{"formula": "Pb2HfTiO6", "sg": "Pmm2", "case": "+1.2% biaxial strain in the (100) plane", "xc": "PET-MAD-S 1.6 (machine-learned potential)", "atomic volume [Å3/atom]": 13.7}
{"formula": "α-GeTe", "sg": "R3m", "case": "-0.8% biaxial strain in the (10-10) plane", "xc": "DFT-PBEsol", "atomic volume [Å3/atom]": 25.8, "observed": "unstrained GeTe (Fm-3m): volume = 27.16 Å³/atom (diffraction)"}
{"formula": "AlB7N8", "sg": "No. 8", "case": "(001) biaxial strain, ε = +1%", "xc": "GFN1-xTB (tight binding)", "atomic volume [Å3/atom]": 6.6}
{"formula": "Co3NiSi8", "sg": "Cmmm", "case": "at 16 GPa", "xc": "GFN1-xTB (tight binding)", "atomic volume [Å3/atom]": 12.7}
{"formula": "ordered ZnSe0.5Te0.5", "sg": "No. 3", "case": "(100) biaxial strain, ε = +1.2%", "xc": "Stillinger-Weber (force field)", "remark": "doubtful: it relaxed to a cell whose proportions differ from the given one's by over 8%", "atomic volume [Å3/atom]": 24.4}
{"formula": "rock salt VH", "sg": "No. 225", "xc": "DFT (LDA)", "atomic volume [Å3/atom]": 7.3}
{"formula": "2H-InCuO2", "sg": "No. 194", "xc": "SevenNet-0 (machine-learned potential)", "atomic volume [Å3/atom]": 14.2, "observed": "InCuO2 (R-3m): volume = 13.60 Å³/atom (diffraction)"}
{"formula": "BeGeSb2", "sg": "R3m", "xc": "MACE-MPA-0 (machine-learned potential)", "atomic volume [Å3/atom]": 25.9}